First-principles data

| Crystal | Symmetry | System | expt. | Theory | Remark | Result |
|---|---|---|---|---|---|---|
| Y₅GeTe₄ | - | (001)-oriented film, with a thickness of about 9 Å | - | DFT-HSE06 | - | theoretical band gap E_g 0.0 eV |
| SrLaCuTe₃ | P-1 | - | - | DFT-HSE06 | - | theoretical width of the largest electronic gap close to E_F 1.102 eV; theoretical HOMO-LUMO gap 1.102 eV |
| MgCdZnTe₃ | Imm2 | - | - | DFT-PBEsol | without LO-TO splitting | top zone-centre optical mode 274 cm⁻¹ |
| TlNbOF₄ | C2 | - | - | DFT-PBEsol | - | mean atomic volume 20 Å^3/atom |
| FrTlCl₃ | Fm-3m | - | - | DFT-r2SCAN | - | electron band mass 0.33 m₀ |
| SrCuCrS₃ | P2₁/m | neutral Sr vacancy defect (Vac_Sr), 24 atoms per supercell | - | DFT-HSE06 | doubtful: the moment doesn't fit the electron count, so bands are partly filled on this k-mesh | theoretical width of the largest electronic gap close to E_F 1.305 eV; theoretical HOMO-LUMO gap 0.000 eV; net spin magnetization integrated over the cell 11 μB; maximum local spin moment 3.111 μB |
| HfPt₂O₆ | P-31m | - | - | DFT-PBEsol | - | elastic stiffness c33 215.6 GPa; elastic stiffness c44 138.2 GPa; ν (Hill average) 0.316; longitudinal acoustic velocity (polycrystalline average) 5.675 km s⁻¹; transverse sound velocity v_t of the polycrystalline aggregate 2.944 km s⁻¹; θ_D from the mean sound velocity 437.6 K |
| SnGeSSe | P2₁/m | - | - | r2SCAN+rVV10 | - | theoretical band gap E_g 1.0 eV |
| CsPo | P6₃/mmc | - | - | DFT-PBEsol | without LO-TO splitting | top zone-centre optical mode 69 cm⁻¹ |
| Rh2NiGe | Fm-3m | (110) surface, 8.3 Å film | - | vdW-DF-C09 | - | net spin moment 0.3 μB/atom |
| BaYZn₂Ge₂ | - | (11-20)-oriented film, approximately 8 Å thick, indexed in the unit cell of the ordered structure | - | DFT-HSE06 | - | DOS within ~0.2 eV of E_F 0.592 states/eV per atom |
| (10-11)-oriented In₂Te₃ surface | R-3c | 9.2 Å thick film | - | WC | - | ionisation energy 5.3 eV |
| 2H-AgAlO₂ | - | S incorporated on the O sublattice (S_O), on 1 of 16 sublattice sites | AgAlO2 (Pna21): optical gap 2.95 eV (at an unstated temperature, on a powder) | SCAN0 | - | theoretical width of the largest electronic gap close to E_F 3.690 eV; theoretical HOMO-LUMO gap 3.690 eV |
| Ba₂CdS₃ | Pnma | Sc incorporated on the Ba sublattice (Sc_Ba) (10-fold site), on 1 of 16 sublattice sites | - | DFT-r2SCAN | - | energy of substitution 2.6 eV |
| VFe₄Al₃ | P4/mmm | In incorporated on the Al sublattice (In_Al) (site 2 of 2), on 1 of 12 sublattice sites | - | DFT-r2SCAN | doubtful | net spin magnetization integrated over the cell 11.27 μB |
| Zr₆BiSb₂O₆ | Fmmm | - | - | DFT-r2SCAN | - | mean atomic volume 16 Å^3/atom |